DFT-PBEsol predicts that Ruddlesden-Popper Ba₂RuO₄ (uniaxially strained by -1% along [100]) has a cell length c of 13.39 Å, a density ρ of 7.042 g/cm3, a mean nearest-neighbour distance of 2.195 Å, a shortest bond length from Ba to its first coordination sphere of 2.679 Å, a longest Ba–neighbour distance in the first coordination sphere of 2.785 Å and a mean transverse strain ε_trans of 0.404 %. As measured, unstrained Ba2RuO4 (I4/mmm) has a = 3.99, c = 13.43 Å (powder, X-ray diffraction).
DFT-PBE predicts that Pb2WMoO8 (space group I-4) (+1.5% biaxial strain in the (100) plane) has a cell length c of 12.45 Å, a density ρ of 7.190 g/cm3, a mean nearest-neighbour distance of 1.938 Å, a shortest bond length from W to its first coordination sphere of 1.805 Å, a longest W–neighbour distance in the first coordination sphere of 1.811 Å and an εzz (z normal to the (100) plane) of -1.649 %. Experimentally, unstrained PbMo0.5W0.5O4 (alloy, tungstenian wulfenite (chillagite), I41/a) has a density of 7.5 g/cm³ (single crystal, natural mineral, specific gravity, W:Mo about 1:1).
DFT-PBEsol predicts that NbTiN₂ (space group No. 123) (under biaxial strain of +2% in the (100) plane) has a cell length c of 4.390 Å, a density ρ of 6.870 g/cm3, a mean nearest-neighbour distance of 2.156 Å, a shortest bond length from N to its first coordination sphere of 2.156 Å, a longest N–neighbour distance in the first coordination sphere of 2.195 Å and an εzz (z normal to the (100) plane) of -1.310 %.
DFT-PBEsol gives tetragonal PbTiO3 (space group P4mm) (remark: doubtful) a cell length c of 4.189 Å and an average nearest-neighbor distance at the 12-coordinate Pb site of 2.843 Å. Measurements on it find a = 3.9, c = 4.14 Å (tetragonal perovskite (E2_1)).
DFT (LDA) predicts that In₄NAs₃ (space group No. 160) (under biaxial strain of +2.4% in the (101̄0) plane) has a cell length c of 41.28 Å, a density ρ of 5.881 g/cm3, a mean nearest-neighbour distance of 2.436 Å, a shortest bond length from N to its first coordination sphere of 2.153 Å, a longest N–neighbour distance in the first coordination sphere of 2.446 Å and an εzz (z normal to the (101̄0) plane) of -2.209 %.
DFT-PBE predicts that PZT 50/50 (space group No. 99) (uniaxially strained by +2% along [100]) has a cell length c of 8.645 Å, a density ρ of 7.616 g/cm3, a mean nearest-neighbour distance of 2.077 Å, a shortest bond length from Zr to its first coordination sphere of 1.959 Å, a longest Zr–neighbour distance in the first coordination sphere of 2.095 Å and a mean transverse strain ε_trans of -1.356 %.
DFT-PBE predicts that ordered NaCl₀.₅Br₀.₅ (space group No. 166) (under biaxial strain of +1% in the (101̄0) plane) has a cell length c of 20.50 Å, a density ρ of 2.635 g/cm3, a mean nearest-neighbour distance of 2.901 Å, a shortest bond length from Br to its first coordination sphere of 2.981 Å, a longest Br–neighbour distance in the first coordination sphere of 2.995 Å and an εzz (z normal to the (101̄0) plane) of -0.728 %.
DFT-PBEsol gives Chevrel-phase LiMo₆Se₈ (space group No. 148) (uniaxially strained by +1% along [11̄00]) a cell length c of 11.30 Å, a density ρ of 6.814 g/cm3, a mean nearest-neighbour distance of 2.522 Å and a mean transverse strain ε_trans of -0.358 %.
rev-vdW-DF2 predicts that PbSnS₂ (space group No. 99) (remark: doubtful) has a cell length c of 4.071 Å.
DFT-PBE gives NbSiC₂ (space group No. 160) (Pm ordered phase, 50% dissimilar pairs) a cell length c of 15.82 Å, a density ρ of 4.855 g/cm3 and a mean nearest-neighbour distance of 1.967 Å.
DFT (r2SCAN) gives CePdGa6 (space group P4/mmm) (-2% biaxial strain in the (100) plane) a cell length c of 7.651 Å, a density ρ of 7.623 g/cm3, a mean nearest-neighbour distance of 2.571 Å, a shortest bond length from Pd to its first coordination sphere of 2.528 Å, a longest Pd–neighbour distance in the first coordination sphere of 2.576 Å and an εzz (z normal to the (100) plane) of 2.278 %. Experiment gives unstrained CePdGa6 (P4/mmm) a = 4.35, c = 7.922 Å (single crystal, single-crystal X-ray diffraction).
DFT-PBEsol predicts that InCuO (space group No. 67) (remark: doubtful) has a cell length c of 4.039 Å.
DFT-PBEsol predicts that ytterbium dihydride (space group No. 62) has a cell length c of 6.558 Å, a density ρ of 9.058 g/cm3, a mean nearest-neighbour distance of 2.233 Å, a shortest bond length from Yb to its first coordination sphere of 2.171 Å and a longest Yb–neighbour distance in the first coordination sphere of 2.495 Å. Experimentally, it has a = 5.871, b = 3.561, c = 6.763 Å (diffraction, on the paper's own axes) and a density of 8.09 g/cm³ (orthorhombic).
DFT-PBE gives reidite-type hafnium silicate (remark: doubtful) a cell length c of 10.52 Å and an average nearest-neighbor distance at the 8-coordinate Hf site of 2.202 Å. Experiment gives it a = 4.719, c = 10.433 Å (scheelite type).
DFT-PBEsol gives In2GaAlO6 (space group R3) (+3% biaxial strain in the (11-20) plane) a cell length c of 14.47 Å, a density ρ of 6.237 g/cm3, a mean nearest-neighbour distance of 1.970 Å, a shortest bond length from O to its first coordination sphere of 1.889 Å, a longest O–neighbour distance in the first coordination sphere of 2.360 Å and an εzz (z normal to the (112̄0) plane) of -2.503 %.
DFT-PBEsol gives Fe₂CoNi (space group No. 123) (under biaxial strain of +0.5% in the (100) plane) a cell length c of 5.333 Å, a density ρ of 8.679 g/cm3, a mean nearest-neighbour distance of 2.426 Å, a shortest bond length from Co to its first coordination sphere of 2.424 Å, a longest Co–neighbour distance in the first coordination sphere of 2.889 Å and an εzz (z normal to the (100) plane) of -0.962 %.